1. D019 Fe3Ga [P63/mmc]: HSE06 density of states within about 0.4 eV of the Fermi level 0.372 states/eV per atom, spin polarisation near the Fermi level -33.12 %, largest spin moment on one atom 3.081 μB; vs observed: Fe3Ga (Fm-3m): ordered moment 2.5 μB (for Fe)
2. (001) Pd<sub>5</sub>Pt<sub>2</sub> surface [C2/m, #12], 6.1 Å film: EAM (force field) surface energy 1.79 J/m2
3. Co<sub>2</sub>Cu<sub>2</sub>NiRu<sub>3</sub> [C222, #21], Au<sub>Co</sub> defect (site 2 of 2), 1 in 8: BEEF-vdW density of states within about 0.4 eV of the Fermi level 1.298 states/eV per atom, spin polarisation near the Fermi level -19.56 %, net spin moment of the cell 15.51 μB, largest spin moment on one atom 1.425 μB
4. As<sub>2</sub>In<sub>3</sub>Sb [P-3m1, #164], In<sub>As</sub><sup>0</sup> defect, 24-atom cell, from the pure elements: HSE06 (remark: doubtful: it includes the strain energy of another functional's geometry) defect formation energy 0.78 eV
5. antiperovskite Fe<sub>3</sub>NPt: TM density of states within about 0.4 eV of the Fermi level 0.790 states/eV per atom, spin polarisation near the Fermi level -64.37 %, largest spin moment on one atom 2.589 μB
6. Co<sub>2</sub>Ni<sub>2</sub>PdSi<sub>10</sub> [Imm2, #44]: GFN1-xTB (tight binding) highest zone-centre vibration of the computed cell 375.9 cm⁻¹
7. (10-10) indium mononitride surface, 6.1 Å film: PET-OMat-S (machine-learned potential) surface energy 1.11 J/m2
8. Hg5Zn2Se2Te5 [Cm], In substituting for Hg (site 5 of 5), 1 in 15: rMS-RPBEl (remark: doubtful: it includes the strain energy of another functional's geometry) substitution energy 0.12 eV
9. (001) AuPd<sub>8</sub>Zn<sub>2</sub> surface [C2/m, #12], 17.8 Å film: HSE06 calculated band gap 0.00 eV
10. (100) alpha-IrV surface, 5.8 Å film: PET-OMat-S (machine-learned potential) surface energy 2.80 J/m2
11. AgO<sub>2</sub>Pd [C2/m, #12], V<sub>Pd</sub><sup>0</sup> defect (4-fold site), 24-atom cell, from the pure elements: r2SCAN defect formation energy 2.41 eV
12. CCrGaTa [P-6m2, #187], W<sub>Ta</sub> defect, 1 in 8: HSE12 density of states within about 0.4 eV of the Fermi level 0.235 states/eV per atom, spin polarisation near the Fermi level 40.64 %, net spin moment of the cell 19.86 μB, largest spin moment on one atom 2.726 μB
13. BIn<sub>4</sub>Sb<sub>5</sub> [Cm, #8], V<sub>Sb</sub><sup>0</sup> defect (next to 4 In), 30-atom cell: LDA density of states within about 0.4 eV of the Fermi level 0.216 states/eV per atom
14. tetradymite-type Sb<sub>2</sub>SeTe<sub>2</sub> [R-3m, #166], As<sub>Se</sub> defect, 1 in 13: HSE06+D3(BJ) substitution energy 0.96 eV
15. AgAlCuInTe<sub>4</sub> [I-4, #82]: SOGGA energy of formation -0.20 eV/atom
16. N<sub>6</sub>ScTi<sub>5</sub> [C2/m, #12], C<sub>N</sub> defect (site 2 of 2), 1 in 24: PBEsol density of states within about 0.4 eV of the Fermi level 0.367 states/eV per atom
17. GaInSeTe [P6<sub>3</sub>mc, #186]: r2SCAN+D3(BJ) energy of formation -0.54 eV/atom
18. molybdenum(IV) telluride [P-6m2, #187], two-dimensional (2D) nanosheet, 2 layers: r2SCAN+rVV10 electron affinity 3.94 eV; vs observed: MoTe2 (P63/mmc): electron affinity 4.14 eV (film, 5.6 nm, UPS valence edge combined with the Tauc gap)
19. FeZn<sub>6</sub> [Fm-3m, #225], Ni<sub>Fe</sub> defect, 1 in 4: PBEsol substitution energy 0.07 eV
20. (11-20) CaNbO<sub>3</sub> surface [R3c, #161], 11.1 Å film: r2SCAN+D3(BJ)-ATM work function 3.06 eV
21. BiFeSbSc<sub>3</sub>Ti<sub>3</sub> [P-6, #174]: LDA density of states within about 0.4 eV of the Fermi level 1.167 states/eV per atom, largest spin moment on one atom 0.003 μB, spin polarisation near the Fermi level 2.80 %
22. (100) AuLaSiZn<sub>2</sub> surface [Imm2, #44], 12.7 Å film: WC work function 3.46 eV
23. AuHfPd<sub>2</sub> [P4/mmm, #123]: MS-B86bl density of states within about 0.4 eV of the Fermi level 0.324 states/eV per atom
24. Co2Cu2Al [R-3m], Ga substituting for Al, 1 in 7: vdW-DF2 spin polarisation near the Fermi level -33.67 %, largest spin moment on one atom 1.012 μB